DFT results

Calculations on Al<sub>2</sub>Ca<sub>3</sub>Ge<sub>3</sub>O<sub>12</sub> garnet with r²SCAN yield a V/N of 11.1 A^3/atom.
With r²SCAN+rVV10, we obtain for CuAg<sub>4</sub>I<sub>5</sub> (space group P4/n, tetragonal) a V/N of 30.4 A^3/atom.
Calculations on Cs2NaLiHfO4 (space group P-1) with HSE yield a V/N of 20.3 A^3/atom.
As measured, Ga2Cu (P4/mmm) has a volume of 15.59 Å³/atom (diffraction). With r²SCAN+rVV10, we obtain for Ga<sub>2</sub>Cu (space group Fm-3m, cubic) a V/N of 15.6 A^3/atom.
In the lab, Nd2WO6 (C2/c) shows a volume of 13.86 Å³/atom (diffraction). With r²SCAN+U, we obtain for Nd2WO6 (space group P212121) a V/N of 14.8 A^3/atom.
Calculations on PdKRbP<sub>2</sub> (space group Cmcm, orthorhombic) with r²SCAN+rVV10 yield a V/N of 26.4 A^3/atom.
With r²SCAN, we obtain for Hf<sub>4</sub>GaBiSr<sub>3</sub>Ge<sub>3</sub>O<sub>20</sub> (space group C2, monoclinic) a V/N of 13.9 A^3/atom.
Experiment gives Li2O2 (P63/mmc) a volume of 8.47 Å³/atom (diffraction). With r²SCAN, we obtain for dilithium peroxide (space group Pbca, orthorhombic) a V/N of 8.6 A^3/atom.
Calculations on Sn<sub>3</sub>GeS<sub>4</sub> (space group R3, rhombohedral) with r²SCANh yield a V/N of 25.3 A^3/atom.
Calculations on Y3O4I (space group P4/mmm) with r²SCAN yield a V/N of 18.0 A^3/atom.
With r²SCAN+rVV10, we obtain for N<sub>2</sub>H<sub>8</sub>K<sub>10</sub>LiZn<sub>6</sub>RhF<sub>28</sub> (space group P1, triclinic) a V/N of 12.3 A^3/atom.
Experiment gives TaON (P21/c) a volume of 10.76 Å³/atom (diffraction). Calculations on beta-tantalum oxide nitride (space group P2<sub>1</sub>/c, monoclinic) with r²SCANh yield a V/N of 10.6 A^3/atom.
Calculations on beta-indium(II) selenide (space group P6<sub>3</sub>/mmc, hexagonal) with r²SCAN+rVV10 yield a V/N of 29.6 A^3/atom.
With vdW-DF3-opt2, we obtain for InSrCsS<sub>3</sub> (space group Cmcm, orthorhombic) a V/N of 31.4 A^3/atom.
With r²SCAN, we obtain for LaCa<sub>3</sub>O<sub>4</sub> (space group R-3m, rhombohedral) a V/N of 14.6 A^3/atom.
Calculations on Lu2PSe (space group R-3m) with r²SCAN+rVV10 yield a V/N of 21.3 A^3/atom.